Computed values

Task: estimate the HSE06@PBE result for ordered NaBr0.75Cl0.25 (space group Pm-3m) (+1% biaxial strain in the (001) plane).
Answer: theoretical lowest direct band-gap energy E_dir 5.501 eV

When unstrained BAs (zincblende, F-43m) is measured, the band gap is 1.82 eV.
Task: estimate the HSE06@PBE result for wurtzite BAs (space group P63mc) (+2.4% biaxial strain in the (0001) plane, other dimensions held).
Answer: theoretical electronic band gap 1.68 eV

Task: estimate the LAK result for ordered Sc0.5In0.5N (space group P4/mmm).
Answer: average electron effective mass 0.15 m_0

Q: What does GGA-PBEsol give for ordered Ta0.5Nb0.5As0.5P0.5 (space group Imm2) (-0.8% biaxial strain in the (100) plane)?
A: The longest Nb–neighbour distance in the first coordination sphere is 2.579 Å and the out-of-plane strain normal to (100) is 0.700 %.

In the lab, Al (Fm-3m) shows a volume of 16.41 Å³/atom (diffraction).
Q: What does PET-OMat-S (machine-learned potential) give for Al (space group Fmmm)?
A: The average volume per atom is 18.6 Å³/atom.

Q: What does AM05 give for ZnGeN2 (space group Pmc21)?
A: The relative energy vs. Pna21 ordering is 23.34 meV/atom.

Q: What does revPBE give for B1 HfC (remark: without LO-TO splitting)?
A: The top zone-centre optical mode is 417 cm-1.

Q: What does GLLB-SC give for ordered Cd0.5Zn0.5S (space group P63mc) (+2% biaxial strain in the (10-10) plane)?
A: The theoretical lowest direct band-gap energy E_dir is 2.448 eV.